Calculated properties

compound  space group  method  remark  result  lab value
VMoC₂  P6₃/mmc, No. 194  r2SCAN  -  maximum local magnetic moment 0.63 Bohr magnetons; saturation magnetization 0.00 T; absolute spin polarisation at the Fermi level 0.0 %; ferromagnetic stabilization energy relative to the lowest competing magnetic order -13 meV per magnetic atom  -
MgCo₂P₂  I4/mmm, No. 139  r2SCAN  the magnetic order is undecided  maximum local magnetic moment 0.59 Bohr magnetons; saturation magnetization 0.00 T; absolute spin polarisation at the Fermi level 0.0 %; ferromagnetic stabilization energy relative to the lowest competing magnetic order -2 meV per magnetic atom  -
Co₂CrO₆  P3̄1m, No. 162  r2SCAN  -  maximum local magnetic moment 1.78 Bohr magnetons; saturation magnetization 0.00 T; absolute spin polarisation at the Fermi level 100 %; ferromagnetic stabilization energy relative to the lowest competing magnetic order 168.7 meV per magnetic atom  -
CaFeH₃  Pm3̄m, No. 221  r2SCAN  -  maximum local magnetic moment 0.91 Bohr magnetons; saturation magnetization 0.27 T; absolute spin polarisation at the Fermi level 75 %; ferromagnetic stabilization energy relative to the lowest competing magnetic order 128.4 meV per magnetic atom  -
O3-lithium chromite  -  r2SCAN+U  -  maximum local magnetic moment 2.41 Bohr magnetons; saturation magnetization 0.00 T; ferromagnetic stabilization energy relative to the lowest competing magnetic order -45 meV per magnetic atom  ordered moment 2.68 μB (for Cr, give or take 0.13)
Sc₂Mg  I4/mmm, No. 139  PBEsol  -  maximum local magnetic moment 0.31 Bohr magnetons; saturation magnetization 0.16 T; absolute spin polarisation at the Fermi level 36 %; ferromagnetic stabilization energy relative to the lowest competing magnetic order 6 meV per magnetic atom  -
ThFe₂B₂  I4/mmm, No. 139  r2SCAN  -  maximum local magnetic moment 1.58 Bohr magnetons; saturation magnetization 0.00 T; absolute spin polarisation at the Fermi level 0.0 %; ferromagnetic stabilization energy relative to the lowest competing magnetic order -16.6 meV per magnetic atom  -
ZrMoTe₄  P2/m, No. 10  r2SCAN+rVV10  -  maximum local magnetic moment 1.67 Bohr magnetons; saturation magnetization 0.00 T; absolute spin polarisation at the Fermi level 0.0 %; ferromagnetic stabilization energy relative to the lowest competing magnetic order -37 meV per magnetic atom  -
TbCoN₂  P4/mmm, No. 123  r2SCAN  4f moments left out; the magnetic order is undecided  maximum local magnetic moment 1.45 Bohr magnetons; saturation magnetization 0.00 T; absolute spin polarisation at the Fermi level 0.0 %; ferromagnetic stabilization energy relative to the lowest competing magnetic order -5 meV per magnetic atom  -
HgTaO₃  Amm2, No. 38  HSE06  -  maximum local magnetic moment 0.18 Bohr magnetons; saturation magnetization 0.08 T  -
Sr₂Y₅As₅  I4/mmm, No. 139  r2SCAN+rVV10  -  maximum local magnetic moment 0.03 Bohr magnetons; saturation magnetization 0.02 T; absolute spin polarisation at the Fermi level 46 %  -
ScNi₂Si₃  I4/mmm, No. 139  r2SCAN  the magnetic order is undecided  maximum local magnetic moment 0.34 Bohr magnetons; saturation magnetization 0.05 T; absolute spin polarisation at the Fermi level 4 %; ferromagnetic stabilization energy relative to the lowest competing magnetic order -0.3 meV per magnetic atom  -
Mn₂Cu₄GaAl  R3̄m, No. 166  r2SCAN  -  maximum local magnetic moment 3.77 Bohr magnetons; saturation magnetization 0.87 T; absolute spin polarisation at the Fermi level 7 %; ferromagnetic stabilization energy relative to the lowest competing magnetic order 32 meV per magnetic atom  -
Ce₂Ni₂Sn  Immm, No. 71  r2SCAN  -  maximum local magnetic moment 0.94 Bohr magnetons; saturation magnetization 0.22 T; absolute spin polarisation at the Fermi level 76 %; ferromagnetic stabilization energy relative to the lowest competing magnetic order 11 meV per magnetic atom  -
Sr₂Pd₂SiP  P6̄m2, No. 187  r2SCAN  -  maximum local magnetic moment 0.05 Bohr magnetons; saturation magnetization 0.02 T; absolute spin polarisation at the Fermi level 1 %; ferromagnetic stabilization energy relative to the lowest competing magnetic order 5 meV per magnetic atom  -
Sr₈Ni₂GeSi  P6̄m2, No. 187  r2SCAN  -  maximum local magnetic moment 0.13 Bohr magnetons; saturation magnetization 0.00 T; absolute spin polarisation at the Fermi level 1 %  -
ScCrC2  Pmmn  r2SCAN  the magnetic order is undecided  maximum local magnetic moment 1.21 Bohr magnetons; saturation magnetization 0.31 T; absolute spin polarisation at the Fermi level 3 %; ferromagnetic stabilization energy relative to the lowest competing magnetic order 5 meV per magnetic atom  -
Li₂UF₆  P321, No. 150  r2SCAN+U  -  maximum local magnetic moment 1.68 Bohr magnetons; saturation magnetization 0.00 T; ferromagnetic stabilization energy relative to the lowest competing magnetic order -2 meV per magnetic atom  -
Hf₂FeH₂  I4/mmm, No. 139  r2SCAN  -  maximum local magnetic moment 1.43 Bohr magnetons; saturation magnetization 0.00 T; absolute spin polarisation at the Fermi level 0.0 %; ferromagnetic stabilization energy relative to the lowest competing magnetic order -13 meV per magnetic atom  -
Y₂Mg₄Cd₂Te  I4/mmm, No. 139  r2SCAN  the magnetic order is undecided  maximum local magnetic moment 0.36 Bohr magnetons; saturation magnetization 0.07 T; absolute spin polarisation at the Fermi level 17 %; ferromagnetic stabilization energy relative to the lowest competing magnetic order 1 meV per magnetic atom  -
CeCrF₆  R3̄, No. 148  r2SCAN+U  -  maximum local magnetic moment 2.39 Bohr magnetons; saturation magnetization 0.00 T; ferromagnetic stabilization energy relative to the lowest competing magnetic order -1 meV per magnetic atom  -
ZnCo(PO4)(OH)  P-1  r2SCAN+U  -  maximum local magnetic moment 2.64 Bohr magnetons; saturation magnetization 0.00 T; ferromagnetic stabilization energy relative to the lowest competing magnetic order -1 meV per magnetic atom  -
Ir₂CoAl  Fm3̄m, No. 225  r2SCAN  -  maximum local magnetic moment 2.14 Bohr magnetons; saturation magnetization 0.60 T; absolute spin polarisation at the Fermi level 72 %; ferromagnetic stabilization energy relative to the lowest competing magnetic order 66.2 meV per magnetic atom  -
CdMn2Br6  P-31m  r2SCAN+U+rVV10  -  maximum local magnetic moment 4.57 Bohr magnetons; saturation magnetization 0.00 T; ferromagnetic stabilization energy relative to the lowest competing magnetic order -1 meV per magnetic atom  -
FeIr3  Pm-3m  r2SCAN  -  maximum local magnetic moment 3.21 Bohr magnetons; saturation magnetization 0.00 T; absolute spin polarisation at the Fermi level 0.0 %; ferromagnetic stabilization energy relative to the lowest competing magnetic order -53 meV per magnetic atom  -
BaN2  Immm  r2SCAN  -  maximum local magnetic moment 0.30 Bohr magnetons; saturation magnetization 0.00 T; ferromagnetic stabilization energy relative to the lowest competing magnetic order -23 meV per magnetic atom  -
VFeSb  F4̄3m, No. 216  r2SCAN  -  maximum local magnetic moment 1.84 Bohr magnetons; saturation magnetization 0.00 T; absolute spin polarisation at the Fermi level 97 %  -
Sc₂Cr₂Se₃S₃  R3, No. 146  r2SCAN+rVV10  -  maximum local magnetic moment 2.85 Bohr magnetons; saturation magnetization 0.34 T; ferromagnetic stabilization energy relative to the lowest competing magnetic order 10 meV per magnetic atom  -
Lu7Y2Pd6Cu  P4mm  r2SCAN  the magnetic order is undecided  maximum local magnetic moment 0.32 Bohr magnetons; saturation magnetization 0.03 T; absolute spin polarisation at the Fermi level 8 %; ferromagnetic stabilization energy relative to the lowest competing magnetic order -4 meV per magnetic atom  -
SrAs  R3̄m, No. 166  r2SCAN+rVV10  the magnetic order is undecided  maximum local magnetic moment 0.21 Bohr magnetons; saturation magnetization 0.01 T; absolute spin polarisation at the Fermi level 59 %; ferromagnetic stabilization energy relative to the lowest competing magnetic order 2 meV per magnetic atom  -
Li₄IrH₃  R3̄m, No. 166  r2SCAN  -  maximum local magnetic moment 0.17 Bohr magnetons; saturation magnetization 0.03 T; absolute spin polarisation at the Fermi level 12 %; ferromagnetic stabilization energy relative to the lowest competing magnetic order 0.0 meV per magnetic atom  -
K2NiF5  P4/mmm  r2SCAN+U  -  maximum local magnetic moment 0.91 Bohr magnetons; saturation magnetization 0.00 T; ferromagnetic stabilization energy relative to the lowest competing magnetic order -81 meV per magnetic atom  -